formula	symmetry	case	theory	remark	result	experiment
BaIr	R-3m	-	r2SCAN	-	a 4.393 angstrom; mean nearest-neighbor separation 2.920 angstrom; d_min(Ir–first shell) 2.536 angstrom; maximum first-shell bond length around iridium 2.536 angstrom	-
ordered Hf0.5Zr0.5GeO4	Cm	at p = 5 GPa	r2SCAN	-	a 10.64 angstrom; lattice parameter b 3.800 angstrom; lattice parameter c 7.571 angstrom; density 6.303 g/cm3; mean nearest-neighbor separation 1.895 angstrom; d_min(O–first shell) 1.844 angstrom	-
zinc-blende PbTe	-	-	r2SCAN	-	a 7.284 angstrom; density 5.753 g/cm3; mean nearest-neighbor separation 3.154 angstrom; average nearest-neighbor distance around Pb (CN = 4) 3.154 angstrom	PbTe (Fm-3m): density = 8.16 g/cm³ (given as specific gravity)
CoO2Pt	R-3m	-1.5% (10-10) biaxial strain	r2SCAN	-	a 2.838 angstrom; lattice parameter c 17.52 angstrom; density 11.82 g/cm3; mean nearest-neighbor separation 1.902 angstrom; d_min(Co–first shell) 1.879 angstrom; maximum first-shell bond length around cobalt 1.891 angstrom	unstrained CoO2Pt (delafossite, R-3m): a = 2.82, c = 17.8 Å
BrCl4In3Na2	C2/m	-	r2SCAN	doubtful: two programs disagree under PBEsol	a 13.96 angstrom	-
Hf2S3Se	Pm	-	r2SCAN+rVV10	-	a 5.988 angstrom; lattice parameter b 3.660 angstrom; lattice parameter c 6.337 angstrom; density 6.363 g/cm3; mean nearest-neighbor separation 2.560 angstrom; interaxial angle β in the conventional cell 90.13 °	-
TiPtFeAl	I-4m2	-	PBEsol	-	a 4.244 angstrom; lattice parameter c 5.997 angstrom; density 10.02 g/cm3; mean nearest-neighbor separation 2.598 angstrom; average nearest-neighbor distance around Pt (CN = 8) 2.598 angstrom	-
Ga5RhSc	P4/mmm	-	r2SCAN	-	a 4.207 angstrom; lattice parameter c 6.640 angstrom; density 7.016 g/cm3; mean nearest-neighbor separation 2.611 angstrom	-
MoNb2V	Fm-3m	-	r2SCAN	-	a 6.375 angstrom; density 8.528 g/cm3; mean nearest-neighbor separation 2.761 angstrom	-
Al2Cu2IrNiTi2	P-4m2	-	r2SCAN	-	a 4.231 angstrom; lattice parameter c 6.000 angstrom; density 8.158 g/cm3; mean nearest-neighbor separation 2.582 angstrom	-
Al2GaPSb2	P3m1	-	r2SCAN	-	a 4.209 angstrom; lattice parameter c 10.32 angstrom; density 4.177 g/cm3; mean nearest-neighbor separation 2.517 angstrom; d_min(Al–first shell) 2.361 angstrom; maximum first-shell bond length around aluminum 2.661 angstrom	-
Cd4SnS5	I4/mmm	at 0.5 GPa	r2SCAN	-	a 3.909 angstrom; lattice parameter c 27.41 angstrom; density 5.778 g/cm3; mean nearest-neighbor separation 2.702 angstrom; d_min(S–first shell) 2.685 angstrom; maximum first-shell bond length around sulfur 2.827 angstrom	-
pyrochlore Cd2O7Ta2	-	-	r2SCAN	-	a 10.39 angstrom; density 8.273 g/cm3; mean nearest-neighbor separation 2.045 angstrom	a = 10.376 Å (cubic, romeite type)
GeIrTi	F-43m	-	r2SCAN	-	a 5.926 angstrom; density 9.981 g/cm3; mean nearest-neighbor separation 2.566 angstrom; average nearest-neighbor distance around Ir (CN = 8) 2.566 angstrom	-
ordered Ba0.5Sr0.25Ca0.25	F-43m	-	r2SCAN	-	a 9.651 angstrom; density 2.974 g/cm3; mean nearest-neighbor separation 4.179 angstrom	-
Ba2SrO3	Immm	-	HSE06	-	a 3.812 angstrom; lattice parameter b 5.411 angstrom; lattice parameter c 11.53 angstrom; density 5.728 g/cm3; mean nearest-neighbor separation 2.654 angstrom	-
ordered Na0.5Li0.5AuF4	C2/m	+2.4% (001) biaxial strain	HSE06	-	a 9.557 angstrom; lattice parameter b 6.750 angstrom; lattice parameter c 7.224 angstrom; density 5.224 g/cm3; mean nearest-neighbor separation 1.946 angstrom; d_min(F–first shell) 1.911 angstrom	-
In2Al2N3As	Pm	-2% biaxial strain in the (001) plane	r2SCAN	-	a 5.786 angstrom; lattice parameter b 3.301 angstrom; lattice parameter c 6.272 angstrom; density 5.560 g/cm3; mean nearest-neighbor separation 2.033 angstrom; d_min(Al–first shell) 1.881 angstrom	-
Be3CdTe6Zn2	P3m1	-	r2SCAN	-	a 4.188 angstrom; lattice parameter c 21.01 angstrom; density 5.389 g/cm3; mean nearest-neighbor separation 2.533 angstrom	-
ordered In0.5Al0.25Ga0.25P0.75As0.25	Cm	+1% (010) biaxial strain	r2SCAN	-	a 8.183 angstrom; lattice parameter b 8.027 angstrom; lattice parameter c 5.816 angstrom; density 4.296 g/cm3; mean nearest-neighbor separation 2.451 angstrom; d_min(Al–first shell) 2.402 angstrom	-
BMg3N3	P4/mmm	uniaxial [110] strain of +2.4%	r2SCAN	-	a 3.097 angstrom; lattice parameter c 7.832 angstrom; density 2.781 g/cm3; mean nearest-neighbor separation 1.744 angstrom; d_min(N–first shell) 1.341 angstrom; maximum first-shell bond length around nitrogen 2.228 angstrom	BMg3N3 (tetragonal, high-pressure phase): density = 2.8 g/cm³ (calculated from lattice parameters)
BiFO3S	P21/m	-	PBEsol	-	a 4.553 angstrom; lattice parameter b 7.100 angstrom; lattice parameter c 6.504 angstrom; density 4.893 g/cm3; mean nearest-neighbor separation 1.769 angstrom; interaxial angle β in the conventional cell 95.93 °	-
Al2As2Cs2S	C2/m	-	HSE06	-	a 13.31 angstrom; lattice parameter b 4.090 angstrom; lattice parameter c 8.860 angstrom; density 3.997 g/cm3; mean nearest-neighbor separation 2.671 angstrom; interaxial angle β in the conventional cell 120.2 °	-
GaIn2La3	P-3m1	-	r2SCAN	-	a 5.504 angstrom; lattice parameter c 6.770 angstrom; density 6.694 g/cm3; mean nearest-neighbor separation 3.341 angstrom	-
AgAuIn3Sn	Pmm2	at p = 4.5 GPa	r2SCAN	-	a 4.587 angstrom; lattice parameter b 4.594 angstrom; lattice parameter c 6.495 angstrom; density 9.318 g/cm3; mean nearest-neighbor separation 2.808 angstrom; d_min(Ag–first shell) 2.803 angstrom	-
Ca2CuO3	Immm	-2% uniaxial strain along [100]	r2SCAN	-	a 3.183 angstrom; lattice parameter b 3.790 angstrom; lattice parameter c 12.13 angstrom; density 4.349 g/cm3; mean nearest-neighbor separation 2.051 angstrom; d_min(Cu–first shell) 1.895 angstrom	Ca2CuO3 (Immm): a = 3.259, b = 3.779, c = 12.239 Å (diffraction, on the paper's own axes); unstrained Ca2CuO3 (Immm): density = 4.21 g/cm³ (single crystal, X-ray density)
InGa5P3Sb3	P3m1	-3% biaxial strain in the (11-20) plane	r2SCAN	-	a 4.058 angstrom; lattice parameter c 20.01 angstrom; density 5.231 g/cm3; mean nearest-neighbor separation 2.447 angstrom; d_min(Ga–first shell) 2.326 angstrom; maximum first-shell bond length around gallium 2.608 angstrom	-
AuO2Rh	P63/mmc	-	r2SCAN	-	a 3.099 angstrom; lattice parameter c 12.25 angstrom; density 10.81 g/cm3; mean nearest-neighbor separation 2.053 angstrom	-
ordered In0.5Al0.5N	P3m1	uniaxial [0001] strain of +0.75%	r2SCAN	-	a 3.310 angstrom; lattice parameter c 10.95 angstrom; density 5.427 g/cm3; mean nearest-neighbor separation 1.974 angstrom; d_min(In–first shell) 2.097 angstrom; maximum first-shell bond length around indium 2.202 angstrom	-
BaRhGa3	I4mm	-	r2SCAN	-	a 4.495 angstrom; lattice parameter c 10.67 angstrom; density 6.922 g/cm3; mean nearest-neighbor separation 2.703 angstrom	-
Pd3V	P4/mmm	-	r2SCAN	-	a 2.721 angstrom; lattice parameter c 7.772 angstrom; density 10.68 g/cm3; mean nearest-neighbor separation 2.664 angstrom; average nearest-neighbor distance around Pd (CN = 12) 2.752 angstrom	-
OSe2VY	C2/m	-	r2SCAN	-	a 11.59 angstrom; lattice parameter b 3.682 angstrom; lattice parameter c 8.467 angstrom; density 5.777 g/cm3; mean nearest-neighbor separation 2.331 angstrom; interaxial angle β in the conventional cell 93.54 °	-